Within PET-OMAD-S+D3(BJ) (machine-learned potential), rhombohedral MoZnSrBaO₆ [R3̄m] (2 + 2 superlattice) is found to have an average volume per atom of 12 Å3/atom.

rhombohedral AlGaSb₂ [R3m] was studied in PET-OMAD-S (machine-learned potential), where its average volume per atom equals 29 Å3/atom.

Within DFT (PBE), rhombohedral AlInAs₂ [R3m] is found to have an average volume per atom of 26 Å3/atom.

In6PNAs4 [Pmm2] (2 + 2 superlattice) was studied in PBE+D3, where its average volume per atom equals 26 Å3/atom.

bcc tungsten was studied in DFT (PBEsol), where its average volume per atom equals 16 Å3/atom. When it is measured, the volume is 15.85 Å³/atom (298 K, diffraction).

TaZrNbN3 [P3m1] was studied in DFT (PBE), where its average volume per atom equals 11 Å3/atom.

Within DFT (PBE), trigonal WTaCN [P3m1] is found to have an average volume per atom of 11 Å3/atom.

Within PET-OMAD-S (machine-learned potential), tetragonal ZnHgSiS₄ [I4̄] is found to have an average volume per atom of 21 Å3/atom.

Within rev-vdW-DF2, hexagonal WTaSe₄ [P6̄m2] is found to have an average volume per atom of 21 Å3/atom.

cubic MoFe [Pm3̄m] (1 + 1 superlattice) was studied in WC, where its average volume per atom equals 13 Å3/atom.

wurtzite gallium phosphide [P6₃mc] was studied in DFT-LDA, where its average volume per atom equals 20 Å3/atom. In experiments on GaP (F-43m), the volume is 20.24 Å³/atom (diffraction).

Within DFT (PBEsol), TiCrN2 [P4/nmm] (4 + 4 superlattice) (remark: not the ground state) is found to have an average volume per atom of 9 Å3/atom.

defect chalcopyrite Al₂HgS₄ was studied in MACE-MPA-0 (machine-learned potential), where its average volume per atom equals 23 Å3/atom. Measurements on it find a volume of 22.07 Å³/atom (diffraction).

orthorhombic FeMnS₂O₈ [Amm2] (2 + 2 superlattice) was studied in MACE-MPA-0 (machine-learned potential), where its average volume per atom equals 13 Å3/atom.

HgZnSSe [P3m1] was studied in DFT-LDA, where its average volume per atom equals 23 Å3/atom.

orthorhombic AlGaIn₂As₄ [Pmm2] was studied in PET-MAD-S 1.6 (machine-learned potential), where its average volume per atom equals 26 Å3/atom.

trigonal ZnMgO₂ [P3m1] (3 + 3 superlattice) was studied in DFT (PBE), where its average volume per atom equals 12 Å3/atom.

trigonal HgCd₃S₂Te₂ [P3m1] was studied in Stillinger-Weber (force field), where its average volume per atom equals 29 Å3/atom.

Within DFT (PBEsol), Cu2MnIn [Fm-3m] is found to have an average volume per atom of 14 Å3/atom. When it is measured, the volume is 14.80 Å³/atom (diffraction).

Within DFT (PBEsol), V4C2AsP [P-6m2] (1 + 1 superlattice) is found to have an average volume per atom of 11 Å3/atom.

Within PET-OMat-S (machine-learned potential), hexagonal NbSiC₂ [P6₃mc] is found to have an average volume per atom of 12 Å3/atom.

Within PET-MAD-S 1.6 (machine-learned potential), Ga2SbAs [Pmm2] (3 + 3 superlattice) is found to have an average volume per atom of 26 Å3/atom.

CoPtNi [P3m1] was studied in DFT (PBEsol), where its average volume per atom equals 12 Å3/atom.

Within AM05, MoNi3 [Pmmn] is found to have an average volume per atom of 11 Å3/atom. In experiments on it, the volume is 11.90 Å³/atom (diffraction).

orthorhombic TiHfLaKO₆ [Pmm2] (2 + 2 superlattice) was studied in optB88-vdW, where its average volume per atom equals 13 Å3/atom.

tetragonal SnPbSeS [P4/mmm] was studied in DFT-LDA, where its average volume per atom equals 25 Å3/atom.

Al3PSb2 [Imm2] was studied in MACE-MPA-0 (machine-learned potential), where its average volume per atom equals 26 Å3/atom.

Within DFT (PBE), orthorhombic Zn₄Ni₂PtPd [Pmmm] (2 + 2 superlattice) is found to have an average volume per atom of 13 Å3/atom.

Within PET-MAD-S 1.6 (machine-learned potential), tetragonal SnZnCu₂Se₂S₂ [P4̄] (2 + 2 superlattice) is found to have an average volume per atom of 21 Å3/atom.

Within DFT (PBEsol), cubic SnAgPd₂ [Fm3̄m] is found to have an average volume per atom of 16 Å3/atom.

Within BLYP, halite (sodium chloride) is found to have an average volume per atom of 24 Å3/atom. In the lab, it shows a volume of 22.42 Å³/atom (295 K, diffraction).

V [Im-3m] was studied in DFT (PBEsol), where its average volume per atom equals 13 Å3/atom. Measurements on it find a volume of 13.72 Å³/atom (diffraction).